compound  symmetry  system  experiment  theory  computed band gap [eV]
α-BaAl2Ge2  -  -  -  r2SCAN meta-GGA  0.00
Zn3Mn2Ta4O16  P1  -  -  r2SCAN meta-GGA  1.42
Ga2TeSe  P-6m2  start: r²SCAN  GaTe0.5Se0.5 (alloy, monoclinic, C2/m): band gap 1.8 eV (nanostructure, photoluminescence)  GW (G0W0@r2SCAN)  1.24
anatase TiO2  I41/amd  -  band gap 3.23 eV (anatase)  r2SCANh  3.40
Tl2ZrTe3  P21/m  start: r²SCAN  -  GW (G0W0@r2SCAN)  0.47
GaGeO3  P-31m  -  -  HSE06 hybrid DFT  3.87
Mg7Zn56SnO64  Cm  -  -  HSE06 hybrid DFT  0.84
ZrIn15As16  I-42m  -  -  HSE06 hybrid DFT  0.00
BeGeAsP  I212121  -  -  HSE06 hybrid DFT  1.37
NaTlTe  Pnma  -  -  HSE06 hybrid DFT  1.10
Mg2AgAl  Fm-3m  -  -  r2SCAN meta-GGA  0.00
orthorhombic GeS  Pnma  -  band gap 1.65 eV  HSE06 hybrid DFT  1.61
SnV2O7  Pa-3  -  -  HSE06 hybrid DFT  4.28
Zr2SiN  P63/mmc  -  -  r2SCANh  0.00
double perovskite Ca2MgIrO6  -  -  -  r2SCAN meta-GGA  0.47
Pd8ZnSb2  Immm  -  -  r2SCAN meta-GGA  0.00